PBEsol gives MgCdZn2O4 in Cm a ⟨d⟩ from the O site to its 4 NNs of 2.035 angstrom.
PBE+D3(BJ) predicts that InBNP in P3m1 has a heat of formation of 0.22 eV atom⁻¹.
MACE-MPA-0 (machine-learned potential) gives MgZnGeO₄ in I2₁2₁2₁ (+2.4% uniaxial deformation along [010]) a cell volume per atom of 12.7 A^3/atom.
Experiment gives unstrained Si3N4 (cubic spinel, Fd-3m) a band gap of 4.8 eV (powder, soft X-ray absorption and emission spectroscopy). PBE0 gives willemite-II Si3N4 in I-43d (-1% biaxial strain in the (001) plane) a calculated smallest valence-to-conduction band gap at the same k-point of 6.505 eV.
PBE predicts that Ag₅PS₄Cl₂ in Amm2 (+1.6% equibiaxial strain in (010)) has a hole effective mass (harmonic mean over directions) of 1.415 m_e, a strain energy Es of 1.673 meV per atom and a mean in-plane stress σ∥ (positive = tensile) of 0.807 GPa.
As measured, TeO2 (P43212) has a formation enthalpy of -77.3 kcal/mol (298 K). PBEsol gives paratellurite (TeO₂) a heat of formation of -1.12 eV atom⁻¹.
LAK predicts that cubic SrTiO₃ (remark: doubtful) has a hole effective mass (harmonic mean over directions) of 1.192 m_e.
PET-OMat-S+D3(BJ) (machine-learned potential) gives GaAlN2 in P3m1 a cell volume per atom of 11.0 A^3/atom.
MACE-MPA-0+D3(BJ) (machine-learned potential) predicts that Hf2SSe3 in P3m1 (-1% biaxial strain in the (0001) plane) (remark: without LO-TO splitting) has an ω_max(Γ) of 311 1/cm.
MACE-MPA-0 (machine-learned potential) predicts that KZn₄SbO₃ in P-6m2 has a cell volume per atom of 18.5 A^3/atom.
PBEsol predicts that AuCu₅Sn₆ in P-3m1 has a lowest ω_opt(Γ) (< 0 if imaginary) of 48.94 1/cm.
PBE gives Li₂PtF₆ in P4₂/mnm (biaxially strained by +3% in the (001) plane, cell otherwise fixed) (remark: doubtful) an effective mass of electrons of 2.48 m_e.
PBEsol gives Ge₂ZrSnO₆ in R3m (pressurized to 3 GPa) a change in cell volume of -2.522 %.
HSE06 predicts that LaYO₃ in P3m1 has a calculated smallest valence-to-conduction band gap at the same k-point of 5.999 eV.
PBEsol gives BaInP in I4₁md a heat of formation of -0.60 eV atom⁻¹.
PBE+D3 predicts that LaGaO₃ in Imma has an effective mass of electrons of 0.39 m_e.
LAK gives TiNbO₄ in Imm2 a calculated bandgap energy of 0.00 eV.
MACE-MPA-0 (machine-learned potential) gives TiMoCN in P3m1 a Hill shear modulus of 115.6 GPa, an E_Hill of 309.2 GPa, a C11 of 485.0 GPa, a C12 of 199.0 GPa, a C13 of 237.7 GPa and a C33 of 551.4 GPa.
r2SCAN predicts that SnOSe in P2₁3 (remark: doubtful: the gap is so narrow that the bands may be crossed or inverted) has a calculated smallest valence-to-conduction band gap at the same k-point of 0.332 eV.
LDA predicts that AgNiPCl in R3m has a calculated bandgap energy of 0.00 eV.
Experimentally, Rb2PdC2 (P-3m1) has a volume of 26.30 Å³/atom (diffraction). PBEsol predicts that Rb₂PdC₂ in P-3m1 has a cell volume per atom of 25.8 A^3/atom.
LDA gives Sc₃InN₄ in C2/m (biaxially strained by -1.5% in the (001) plane, cell otherwise fixed) a hole effective mass (harmonic mean over directions) of 0.580 m_e.
r2SCAN gives CdBe₄S₃Se₂ in R3m a calculated density of 3.820 g/cm^3, an average nearest-neighbor distance ⟨dNN⟩ of 2.164 angstrom, a unit-cell parameter a of 3.644 angstrom, a unit cell dimension c of 45.64 angstrom and a ⟨d⟩ from the Be site to its 4 NNs of 2.197 angstrom.
PBE gives Mg₃Co₃Al₇ in P6₃/mmc a largest local spin magnetic moment μ_spin of 0.000 μ_B.